DFT results

When DyZr2N3 [P-3m1] is calculated with r2SCAN meta-GGA, the average volume per atom is 12.8 Å^3/atom.
When B2 CoFe [Pm-3m] (-1.2% biaxial strain in the (110) plane) is calculated with HISS, the net magnetization is 2.50 μB per atom. Experiment gives unstrained CoFe (Pm-3m) a saturation moment per atom of 2.4 μB (nearly complete atomic order).
When La2GeMoO8 [No. 82] is calculated with HSE06 hybrid DFT, the calculated electronic band gap is 4.06 eV.
We ran DFT (PBEsol) on CsMgBr3 [No. 194] (remark: without LO-TO splitting) and found that its top zone-centre optical mode is 329 cm-1.
When Zn4SnSiO8 [No. 216] is calculated with DFT (PBEsol), the me* is 0.24 m_e.
When TaZr2S6 [P-3m1] (on the lattice of TaZr2Se6) is calculated with HISS+SOC, the near-Fermi-level density of states (DOS, window half-width ≈ 0.2 eV) is 0.237 states/eV per atom.
We ran DFT (PBEsol) on Cu2CdSnS2Se2 [No. 5] (+1.5% biaxial strain in the (001) plane) and found that its strain energy per atom is 2.572 meV/atom and its average in-plane normal stress (+ tensile, − compressive) is 1.244 GPa.
When Ca2PdNiZn [Imm2] (at 10 GPa) is calculated with DFT (PBEsol) (remark: without LO-TO splitting), the top zone-centre optical mode is 266 cm-1.
We ran DFT-LDA on 2H-WSe2 (+1.5% shear strain between [11-20] and [0001]) and found that its calculated direct band gap is 1.577 eV. Experiment gives unstrained WSe2 (2H, P63/mmc) a smallest direct gap of 1.71 eV (77 K, A exciton transition energy, exciton binding not added).
When Pt3SeS3Te2 [No. 156] (-2.4% biaxial strain in the (0001) plane) is calculated with MS-PBEl, the near-Fermi-level density of states (DOS, window half-width ≈ 0.2 eV) is 0.244 states/eV per atom.
We ran r2SCAN meta-GGA on Pb5SSe2Te2 [No. 160] (remark: without LO-TO splitting) and found that its top zone-centre optical mode is 196 cm-1.
We ran WC on SrZnInAl2 [No. 44] and found that its near-Fermi-level density of states (DOS, window half-width ≈ 0.2 eV) is 0.246 states/eV per atom.
When Ta4MoW5 [No. 123] is calculated with HSE06 hybrid DFT, the average volume per atom is 16.5 Å^3/atom.
We ran TM on Ti2Nb4CN5 [No. 156] (remark: doubtful: it includes the strain energy of another functional's geometry) and found that its heat of formation is -1.17 eV atom⁻¹.
We ran DFT (PBEsol) on K2NaP [No. 216] and found that its me* is 0.14 m_e.
We ran SevenNet-0 (machine-learned potential) on Mg2CdZnTe4 [No. 115] (at 6 GPa) and found that its average volume per atom is 29.7 Å^3/atom.
When YMnSi [No. 129] is calculated with DFT (PBEsol), the calculated electronic band gap is 0.00 eV.
We ran PET-OMat-S+D3(BJ) (machine-learned potential) on KNa2Au3SbP [R3m] and found that its average volume per atom is 23.9 Å^3/atom.
When InGa3As2Sb2 [No. 160] (on the lattice of InAl3As2Sb2) is calculated with r2SCAN meta-GGA, the calculated electronic band gap is 0.00 eV.
We ran MACE-MPA-0 (machine-learned potential) on Mn2OsAl3 [No. 123] and found that its elastic stiffness c44 is 110.2 GPa, its Poisson's ratio (Hill) is 0.257, its polycrystalline longitudinal sound velocity is 5.243 km s⁻¹, its isotropic aggregate VS is 2.997 km s⁻¹ and its Debye temperature from elastic constants is 416.1 K.
We ran PET-OMat-S (machine-learned potential) on rhombohedral BaTiO3 [R3m] (+3% biaxial strain in the (10-10) plane, other dimensions held) and found that its strain energy per atom is 14.86 meV/atom and its average in-plane normal stress (+ tensile, − compressive) is 5.313 GPa.
We ran r2SCAN meta-GGA on Sn2Ge4SeTe5 [No. 156] and found that its lowest optical phonon frequency at Γ (imaginary shown as negative) is 26.38 cm-1.
We ran PET-OMAD-S (machine-learned potential) on MoAl5 [No. 38] and found that its average volume per atom is 15.4 Å^3/atom. In the lab, MoAl5 (R-3c) shows a volume of 15.47 Å³/atom (diffraction).
We ran HISS on PtLiZn [No. 107] (on the lattice of PtAuZn) and found that its calculated electronic band gap is 0.00 eV.